ferrous selenide [P4/nmm] by rev-vdW-DF2 (remark: doubtful) → atomic volume 18.2 Å³/atom [experimental value: volume = 19.65 Å³/atom (293 K, diffraction)]